{"compound": "tin oxide (SnO2)", "space_group": "P3121", "system": "(10-10) facet, thickness t = 7.6 Å", "method": "r2SCAN", "remark": "doubtful: it includes the strain energy of another functional's geometry", "surface energy [J/m²]": 0.8}
{"compound": "AlGa2SbAs2", "space_group": "P3m1", "method": "PBEsol", "lattice constant a [Å]": 4.125, "lattice constant c [Å]": 10.12, "density [g/cm³]": 4.874, "mean distance to the nearest neighbour [Å]": 2.492, "mean distance from Ga to its 4 nearest neighbours [Å]": 2.524, "mean distance from Al to its 4 nearest neighbours [Å]": 2.540}
{"compound": "zirconium tin selenide (ZrSnSe4)", "space_group": "P2/m", "system": "isolated sheet, number of layers: 2", "method": "optB88-vdW", "cleavage energy [J/m²]": 0.4}
{"compound": "TiTaRu2", "space_group": "P4/mmm", "method": "PBE", "density of states within about 0.4 eV of the Fermi level [states/eV per atom]": 0.774}
{"compound": "Al4PAs2Sb", "space_group": "Pm", "system": "neutral As vacancy (V_As) (site 2 of 2), 32-atom supercell, elemental reference states", "method": "PBEsol+D3", "remark": "doubtful: it includes the strain energy of another functional's geometry", "formation energy [eV]": 3.4}
{"compound": "ordered Zn0.5Hg0.5Te", "space_group": "P-4m2", "method": "MACE-MPA-0 (machine-learned potential)", "bulk modulus [GPa]": 38}
{"compound": "ordered Sn0.1Si0.4Ge0.5", "space_group": "I-4", "method": "GFN1-xTB (tight binding)", "calculated widest gap near the Fermi level [eV]": 0.426, "calculated gap between filled and empty levels [eV]": 0.426}
{"compound": "hafnium zirconium chromium nitride (HfZrCrN3)", "space_group": "I4mm", "system": "(1 1 0) facet, thickness t = 6.7 Å", "method": "PBE", "surface energy [J/m²]": 1.2}
{"compound": "HfTaTiVSi8", "space_group": "Cm", "method": "PBE", "remark": "doubtful: it includes the strain energy of another functional's geometry", "energy of mixing from Hf2TiVSi8 and Ta2TiVSi8 in the Cm structure [meV/atom]": 0.305}
{"compound": "Ni", "space_group": "Fm-3m", "method": "PBE", "magnetic moment [μB per atom]": 0.6, "experiment": "saturation moment per atom = 0.6 μB (fcc)"}
{"compound": "BaSr3H6N2Se12", "space_group": "P-6", "method": "PET-MAD-S 1.6+D3(BJ) (machine-learned potential)", "highest zone-centre vibration of the computed cell [cm⁻¹]": 2375}
{"compound": "magnesium zinc telluride (MgZn2Te3)", "space_group": "Cm", "system": "substitutional Al impurity at the Mg site (Al_Mg) (site 2 of 2), doped with 16.7% aluminum", "method": "LDA", "calculated widest gap near the Fermi level [eV]": 1.118, "calculated gap between filled and empty levels [eV]": 0.000}
{"compound": "Hf3Si3N8", "space_group": "Imm2", "method": "PET-OMat-S (machine-learned potential)", "formation energy [eV per atom]": -1.1}
{"compound": "molybdenum vanadium sulfide (Mo3VS8)", "space_group": "Pmm2", "system": "substitutional Re impurity at the Mo site (Re_Mo) (site 1 of 3), on 1 of 6 sublattice sites", "method": "r2SCAN+D3(BJ)-ATM+SOC", "density of states within about 0.4 eV of the Fermi level [states/eV per atom]": 0.272}
{"compound": "Na4Mg4Sb3P", "space_group": "Cm", "system": "neutral Sb-on-P antisite, 48-atom cell", "method": "r2SCAN", "calculated widest gap near the Fermi level [eV]": 1.064, "calculated gap between filled and empty levels [eV]": 1.064}
{"compound": "Hg2GeO4", "space_group": "Fddd", "method": "PBE+D3(BJ)", "lattice constant a [Å]": 6.748, "lattice constant b [Å]": 10.96, "lattice constant c [Å]": 11.54, "experiment": "a = 6.603, b = 10.596, c = 11.485 Å (on the paper's own axes)"}